DFT results

- V2SiO4 (space group Fd-3m), temperature: 300: DFT-HSE06 four-phonon scattering rate normalized to the total rate for heat-carrying phonons at 300 K (BTE at the HSE06 level) 10.0 %, HSE06 BTE mean free path Λ_50 at 50% thermal conductivity accumulation at 300 K 90.4 nm
- N3 V1 Zn2 (space group Imm2), temperature: 300: Boltzmann equation in r²SCAN Tr(κ_L)/3 (r2SCAN, T = 300 K) 36.5 W/(m·K), r2SCAN BTE phonon thermal conductivity κ_ph in the direction of poorest heat conduction at 300 K 32.70 W/(m·K), ratio of maximum to minimum directional lattice thermal conductivity at 300 K from the Boltzmann transport equation with the r2SCAN functional 1.32, mean ratio of phonon line width to phonon frequency at 300 K (DFT-BTE, r2SCAN) 1.07 %, coherence fraction κ_C/(κ_P + κ_C) at 300 K from r2SCAN BTE calculations 0.39 %
- marcasite iron disulfide: DFT-r2SCAN incompressibility 155 GPa [expt.: bulk modulus = 146.5 GPa (powder, high-pressure X-ray diffraction)]
- Ag5 F20 Ta3 (space group Cmm2), (112) facet: DFT-r2SCAN (remark: perhaps lowered by a distortion) surface energy 0.2 J/m^2
- As4 Se1 Y5 (space group I4/m): DFT-r2SCAN incompressibility 83 GPa
- F6 Na2 O16 Si1 W4 Zn4 (space group C2/m): r²SCANh optical permittivity ε_opt 3.56, lowest optical phonon frequency at Γ 23 cm⁻¹, top of the phonon spectrum at Γ with the LO–TO correction applied 938 cm⁻¹
- B6 Os1 Re1 Ru1 (space group Pmn2₁): DFT-r2SCAN net magnetic moment μ 0.0 Bohr magnetons per atom
- As1 La1 S1 (space group Pnma), temperature: 900, bands: hse06, carriers: electrons, doping: 19: r²SCAN's bands fitted to HSE06's (with spin-orbit coupling) HSE06 band gap of the underlying bands, including spin–orbit coupling 0.62 eV
- MgZn7Se8 (space group F-43m): r²SCANh mean atomic volume 23 Å^3/atom
- Al2 Ba3 Sb4 (space group C2/m): DFT-HSE06 ΔE_f -0.9 eV per atom
- Ru2 Ta3 (space group P4/m), spin-orbit: if heavy: the bands' velocities (r²SCAN, with PBEsol's spin-orbit correction) ω_p (r2SCAN + SOC correction, if any) 3.53 eV
- Mn1 O4 Zn3 (space group Pmn2₁): r²SCAN+U mean atomic volume 12 Å^3/atom
- La1 Rh1 Si1 (space group P2₁3): isotropic Eliashberg theory in PBEsol isotropic Eliashberg T_c 0.0 K [expt.: superconducting temperature = 4.35 K (cubic)]
- Ag2 Au1 Cu1 Li8 Sb4 (space group I4̄2m): DFT-r2SCAN ΔE_f -0.5 eV per atom
- sodium tetraselenophosphate (space group P4̄2₁c): r²SCAN+rVV10 shear modulus of elasticity 9 GPa, modulus of elasticity 25 GPa
- Al2 B2 Ge1 O12 Sr2 Ti1 (space group P3̄), temperature: 300, mass of: Ti, mass: 178.5: Boltzmann equation in PET-MAD, on a structure that the potential relaxed and DFT didn't, with Ti's mass set to 178.5 proportion of lattice thermal conductivity due to intermode tunnelling at 300 K (Boltzmann transport, ML interatomic potential, modified mass for one element) 11.39 %, four-phonon scattering fraction for heat-carrying phonons at 300 K (BTE, MLIP, one element's mass changed) 7.7 %, Λ_50 at 300 K (phonon BTE, MLIP, mass of one element changed) 10.5 nm, phonon BTE thermal conductivity in the a direction at 300 K from an ML potential with a modified mass for one atomic species 5.24 W/(m·K), κ_ph,b (300 K, BTE with an ML potential, modified mass for one atomic species) 5.24 W/(m·K), phonon thermal conductivity in the c direction at 300 K from the Boltzmann transport equation using a machine-learned interatomic potential, with one element's mass altered 1.68 W/(m·K)